DFT-LDA gives the (100) face of Cu2YGe2 [No. 139] (film thickness 8.0 Å) a work function Φ of 4.43 eV. When SnO (P4/nmm) is measured, the optical gap is 4.2 eV (nanostructure, 1 layer, electron energy-loss onset). PBE+D3(BJ) predicts that a 2D slab of tetragonal SnO (2 layers thick) has a computed band gap E_g of 1.05 eV. PET-OMat-S (machine-learned potential) gives TiScC2 [No. 166] an elastic constant C44 of 124.0 GPa. GGA-PBEsol gives a neutral O vacancy in Ni8CO [No. 123] (calculated in a cell of 40 atoms) a mean radial displacement of the defect's first coordination shell (positive outward) of -0.133 Å and a maximum change in position of a host atom of 0.140 Å. DFT-LDA gives the (11-20) surface of SiGe [P3m1] (8.0 Å film, hydrogen-capped) a conduction band minimum below the vacuum level of 3.59 eV. PBE+D3(BJ) gives VTaS4 [No. 187] a lattice parameter along the a axis of 3.234 Å and a c lattice constant of 11.79 Å. GGA-PBEsol predicts that the (100) face of Ta2O5 [No. 59] (film thickness 5.8 Å) has an average nearest-neighbor distance of 1.905 Å, an extent of the slab's atomic coordinates along the surface normal of 5.203 Å and a minimum interatomic distance of 1.884 Å. GGA-PBE predicts that a neutral N self-interstitial in Hf4CN3 [No. 221] (supercell size: 32 atoms, reference: pure elements) has a defect formation energy of 3.18 eV. r²SCAN gives a Ga substitutional on Zn (site 2 of 2) in Zn2CdHgS4 [No. 156] (1/8 substitution) an energy of substitution of 1.39 eV. PBEsol+D3 gives a 2D slab of AlInTe3 [No. 8] (1 layer thick) a conduction band minimum below the vacuum level of 4.73 eV. PET-OMat-S (machine-learned potential) gives Al2W3TiC2 [No. 156] an E_form of -0.26 eV per atom. GGA-PBEsol gives the (100) face of CuCoCr [No. 44] (film thickness 6.2 Å) (remark: doubtful) a work function Φ of 4.52 eV. r²SCAN gives In4Al2B2Sb7As [Amm2] an average distance between each As atom and its closest neighbour of 2.476 Å. PW91 gives the (100) face of Ta2CN [No. 44] (film thickness 4.5 Å) an electronic DOS in a window of about ±0.2 eV centered on the Fermi energy of 0.718 states/eV per atom. r²SCAN+D3(BJ)-ATM predicts that a neutral Ga vacancy in Cu2GaAlO4 [P-3m1] (32-atom cell, from the pure elements) (remark: doubtful: it includes the strain energy of another functional's geometry) has a defect formation energy of 7.35 eV. In the lab, CsO4Cl (orthorhombic, Pnma) shows a formation enthalpy of -103.86 kcal/mol (298 K). MACE-MPA-0 (machine-learned potential) gives cubic CsO4Cl [No. 216] an E_form of -0.84 eV per atom. In experiments on FeSe (P4/nmm), the work function is 5.05 eV (on the (001) face, by laser photoemission, on a cleaved crystal). DFT-LDA predicts that a 2D slab of FeSe [No. 129] (3 layers thick) (remark: doubtful) has a work function Φ of 4.38 eV. GGA-PBE predicts that the (010) face of Al3BP4 [No. 8] (film thickness 7.4 Å) has a conduction band minimum below the vacuum level of 3.97 eV. MS2 gives a (001) slab of NbC (film thickness ~11 Å) a computed band gap E_g of 0.00 eV. When bulk AlN (wurtzite, P63mc) is measured, the band gap is 6.2 eV (300 K, direct). HSE06@PBE gives the (11-20) face of w-AlN (film thickness 4.7 Å) a computed minimum direct band gap of 3.241 eV. GGA-PBEsol predicts that the (11-20) face of Zn2MgTe3 [No. 156] (film thickness 6.5 Å) has an average nearest-neighbor distance of 2.618 Å, an extent of the slab's atomic coordinates along the surface normal of 4.952 Å and a minimum interatomic distance of 2.572 Å. GGA-PBE gives the (010) face of VTa2C3 [No. 71] (film thickness 8.7 Å) (remark: doubtful: it includes the strain energy of another functional's geometry) a surface energy γ of 1.34 J/m². PET-OMat-S+D3(BJ) (machine-learned potential) gives Cd6S3TeSe2 [No. 157] a polycrystalline shear modulus in the Voigt-Reuss-Hill approximation of 13.67 GPa, an aggregate Young's modulus Y (VRH) of 37.68 GPa, a highest phonon frequency at q = 0 for the cell used in the calculation of 264.7 cm-1, an enthalpy of mixing ΔH_mix from the P3m1 end members Cd2SSe and Cd2STe of -1.050 meV per atom, an isotropic Poisson ratio (VRH) of 0.379 and a longitudinal sound velocity v_l (polycrystalline) of 3.648 km s⁻¹. GGA-PBE predicts that the (010) face of VTiSi4 [No. 11] (film thickness 3.6 Å) has a computed band gap E_g of 0.00 eV.